Simulation summary

Task: estimate the linear response in r2SCAN result for D023-Ga₃Zr.
Answer: total EPC strength 0.27

Q: What does r2SCAN+rVV10 give for ISeTl₃ (space group No. 148)?
A: The calculated density is 7.74 g/cm³, the energy above the lowest-energy combination of other phases is 52 meV atom⁻¹ and the energy of cohesion is 2.75 eV atom⁻¹.

Task: estimate the anisotropic Eliashberg theory in PBEsol result for AgBa₄PPb (space group No. 123).
Answer: superconducting transition temperature from anisotropic Eliashberg theory 0.0 K

Q: What does r2SCAN+D4 give for Cu₂Se₄W (space group No. 121)?
A: The mean atomic volume is 23.7 A^3/atom.

Measurements on Li2O2 (P63/mmc) find a bulk modulus of 94.77 GPa (powder, synchrotron XRD in a diamond anvil cell to 57 GPa).
Q: What does DFT (r2SCAN) give for Föppl-structure Li₂O₂?
A: The incompressibility is 81 GPa.

Task: estimate the r2SCAN+rVV10 result for Sr2PtGaGe2 (space group P-6m2) (wavelength: 633, thickness: 10).
Answer: minimum plasma energy over polarizations 0.76 eV, second-highest principal plasma energy divided by the highest 1, power reflection coefficient at 633 nm 50 %, plasmonic FOM (−Re ε/Im ε) at 633 nm 0.21, perceptual lightness L* 69 and CIE a* 6

Task: estimate the DFT (r2SCAN) result for PPtRh₄Sc (space group No. 123).
Answer: net magnetic moment μ 0.00 μB per atom

Q: What does DD-r2SCANH with spin-orbit coupling give for BaHO₃Sc (space group No. 26)?
A: The energy by which the lowest direct gap exceeds the band gap with the DD-r2SCANH functional is 0.25 eV.